PBE predicts that Cs3Cl2Br [Immm] has a bulk modulus B of 12 GPa.

PBEsol predicts that TiTaGe2 [Pmm2] has a bulk modulus B of 159 GPa.

PBE+D3 predicts that In4SbAs3 [P-43m] has a bulk modulus B of 49 GPa.

PET-OMat-S (machine-learned potential) predicts that ZrS2 [Fm-3m] has a bulk modulus B of 105 GPa. In the lab, ZrS2 (P-3m1) shows a bulk modulus of 32.7 GPa (powder, synchrotron XRD without pressure medium).

WC predicts that PtSe [Fm-3m] has a bulk modulus B of 150 GPa.

PBEsol predicts that HgSO4 (mercuric sulfate) [Pmn21] has a bulk modulus B of 64 GPa.

MACE-MPA-0 (machine-learned potential) predicts that AlN [Pa-3] has a bulk modulus B of 173 GPa. Experiment gives AlN (wurtzite, P63mc) a bulk modulus of 210 GPa (300 K).

SevenNet-0+D3(BJ) (machine-learned potential) predicts that LaScAl2O6 [P21/c] has a bulk modulus B of 121 GPa.

PW91 gives ZnTe (zinc telluride) a bulk modulus B of 44 GPa. In the lab, it shows a bulk modulus of 51 GPa (zincblende).

r²SCAN+D3(BJ)-ATM gives Sn3Ge3N8 [R-3m] a bulk modulus B of 214 GPa.

PET-OMat-S (machine-learned potential) gives MoTaN2 [P4/mmm] a bulk modulus B of 326 GPa.

PET-MAD-S 1.6 (machine-learned potential) predicts that ZnSiN2 (zinc silicon nitride) [R3m] has a bulk modulus B of 186 GPa.

PBE predicts that Mg2TiGeO6 [R3] has a bulk modulus B of 165 GPa.

MACE-MPA-0 (machine-learned potential) predicts that NiFeO2 [P4/mmm] has a bulk modulus B of 197 GPa.

GFN1-xTB (tight binding) predicts that 2H-gallium arsenide has a bulk modulus B of 55 GPa. In the lab, GaAs (F-43m) shows a bulk modulus of 74.8 GPa (single crystal, 300 K, from single-crystal elastic constants).

PBE+D3(BJ) gives SnCuO2 [P4mm] a bulk modulus B of 38 GPa.

EAM (force field) gives PdMg2 [P6222] (remark: doubtful: it relaxed to a cell whose proportions differ from the given one's by over 8%) a bulk modulus B of 60 GPa.

r2SCAN predicts that AlAs (aluminum arsenide) has a bulk modulus B of 76 GPa. Experimentally, it has a bulk modulus of 77 GPa (zincblende).

r2SCAN gives RuFeS4 [P2/m] a bulk modulus B of 161 GPa.

PET-OMat-S (machine-learned potential) predicts that Fe8WMoNb2 [P3m1] has a bulk modulus B of 156 GPa.

SevenNet-0 (machine-learned potential) predicts that Fe2Pt3AuNi2 [Pmm2] has a bulk modulus B of 177 GPa.

r2SCAN gives Sn4SSe2Te [Pmmm] a bulk modulus B of 53 GPa.

SevenNet-0 (machine-learned potential) predicts that NbWMo2 [Fm-3m] has a bulk modulus B of 257 GPa.

PBEsol gives Y2LuN3 [P-3m1] a bulk modulus B of 178 GPa.